| Formula | Space group | Case | measured | Theory | Remark | Result |
|---|---|---|---|---|---|---|
| MgCu2Ga2S5 | Cm, monoclinic | - | - | DFT-r2SCAN | - | average volume per atom 19.4 Å³ per atom |
| ZrRuN | P4/nmm, tetragonal | - | - | DFT-HSE06 | - | E_f -1.12 eV/atom |
| PdAgZn | I4mm, tetragonal | - | - | DFT (LDA) | without LO-TO splitting | highest-frequency Γ mode without LO–TO splitting 216 cm^-1 |
| YTi2Ge2 | I4/mmm, tetragonal | - | - | DFT-HSE06 | - | lowest zone-center optical phonon frequency (negative if imaginary) 141.8 cm^-1 |
| La3YNi4 | Cm, monoclinic | - | - | LAK | doubtful: it includes the strain energy of another functional's geometry | E_f -0.20 eV/atom |
| In5Al2P7 | R3m, rhombohedral | - | - | DFT-r2SCAN | - | CBM effective mass 0.12 m_0 |
| In6P2As3Sb | P3m1, trigonal | - | - | PET-MAD-S 1.6 (machine-learned potential) | - | E_f -0.32 eV/atom |
| GeSi11 | P3m1, trigonal | - | - | DFT (LDA) | - | harmonic mean of the directional hole effective masses 0.239 m_0 |
| palladium silicide | P4/nmm, tetragonal | - | Pd2Si (P-62m): band gap 0 eV (a metal, no gap) | HISS | - | theoretical band gap 0.00 eV |
| Ag3TaSSe3 | R3m | -0.75% biaxial strain in the (0001) plane | - | r2SCAN+D3(BJ)-ATM+SOC | - | average volume per atom 28.6 Å³ per atom |
| ordered SnS0.25Se0.5Te0.25 | P2/m, monoclinic | - | - | DFT-r2SCAN | - | E_f -0.34 eV/atom |
| InAlPSb | R3m | - | - | MACE-MPA-0 (machine-learned potential) | - | E_f -0.18 eV/atom |
| RuNiCu4 | P4/mmm | - | - | SevenNet-l3i5 (machine-learned potential) | - | C44 89.04 GPa; Poisson's ratio from the Hill-averaged bulk and shear moduli 0.380; longitudinal sound speed in the polycrystalline material 5.152 km/s; transverse sound velocity v_t of the polycrystalline aggregate 2.267 km/s; θ_D from elastic constants 333.1 K |
| RbCdYBr6 | P312 | - | - | DFT-PBEsol | - | static dielectric constant κ 7.4 |
| nitrogen | P63/mmc, hexagonal | - | N2 (solid): refractive index 1.22 (4 K) | HSE06+BSE | - | binding energy of the lowest zero-momentum exciton 6.218 eV; energy of the first bright exciton 7.447 eV; 589 nm refractive index with excitonic contributions included 1.392 |
| ordered AlTe0.5Se0.5At | P-1, triclinic | - | - | HSE06+D3(BJ) | - | theoretical band gap 1.94 eV |
| bismuth stannate | C2/m, monoclinic | under 12 GPa pressure | Bi2Sn2O7 (phase not stated) at ambient pressure: optical gap 2.75 eV (Tauc plot, hydrothermal powder, UV-vis diffuse reflectance) | DSH | - | theoretical band gap 3.17 eV |
| K4H3Br | Pmmm, orthorhombic | - | - | DFT-PBEsol | - | theoretical band gap 3.36 eV |
| RbKNa2MgZn3P4 | Cm | - | - | DFT-PBEsol | doubtful | harmonic mean of the directional hole effective masses 0.524 m_0 |
| ordered Cs0.5Rb0.5CdP | P4mm, tetragonal | - | - | DFT-PBEsol | - | CBM effective mass 0.26 m_0 |
| germanium disulfide | I-42d, tetragonal | uniaxially strained by +1.2% along [110] | unstrained GeS2 (I-42d): a = 5.48, c = 9.143 Å (diffraction); unstrained GeS2 (phase not stated): density 3.01 g/cm³ | DFT-r2SCAN | - | cell length a 5.699 angstrom; c-axis length 8.961 angstrom; ρ 3.121 g/cm^3; avg. NN distance r_NN 2.227 angstrom; smallest first-neighbour distance of germanium 2.227 angstrom; largest Ge–ligand distance in the first coordination shell 2.228 angstrom |
| Al3As2Sb | P3m1, trigonal | - | - | r2SCAN+D3(BJ) | - | harmonic mean of the directional hole effective masses 0.256 m_0 |
| LaAg2Ga2 | I4/mmm, tetragonal | - | - | r2SCAN+SOC | - | average volume per atom 21.0 Å³ per atom |
| Bi2Ge2O7 | C2/m, monoclinic | under 12 GPa pressure | - | DSH | - | theoretical band gap 4.16 eV |